Computed values

* cubic ordered Nb3Al0.5In0.5 (space group #200): PBE atomic volume 18.2 A^3/atom
* MoReS4 (space group P-6m2): PBE+D3(BJ) atomic volume 17.0 A^3/atom
* hexagonal HfN (space group #194), under biaxial strain of -3% in the (0001) plane: PET-MAD-S 1.6 (machine-learned potential) atomic volume 10.9 A^3/atom; vs experiment: unstrained HfN (Fm-3m): volume = 11.53 Å³/atom (diffraction)
* trigonal Al3PAsSb (space group #156): r2SCAN atomic volume 24.1 A^3/atom
* CaCuAlSb2 (space group P3m1): vdW-DF-C09 atomic volume 25.6 A^3/atom
* rhombohedral Sb (space group R-3m): PBEsol atomic volume 29.8 A^3/atom; vs experiment: volume = 30.21 Å³/atom (299 K, diffraction)
* B2 ZnNi: MACE-MPA-0 (machine-learned potential) atomic volume 12.1 A^3/atom; vs experiment: volume = 12.30 Å³/atom (diffraction)
* tetragonal WGe2 (space group #139): PET-MAD-S 1.6 (machine-learned potential) atomic volume 15.0 A^3/atom
* monoclinic MgNaBO3 (space group #15), +1% uniaxial deformation along [100]: PBEsol atomic volume 10.1 A^3/atom; vs experiment: unstrained MgNaBO3 (C2/c): volume = 10.02 Å³/atom (295 K, diffraction)
* orthorhombic KRbS3 (space group #36): PET-OMat-S (machine-learned potential) atomic volume 30.1 A^3/atom
* YSc2N3 (space group P-3m1), -2% uniaxial strain along [0001]: PBEsol atomic volume 12.0 A^3/atom
* rhombohedral ordered ZnS0.5Se0.5 (space group #160): SevenNet-l3i5+D3(BJ) (machine-learned potential) atomic volume 21.1 A^3/atom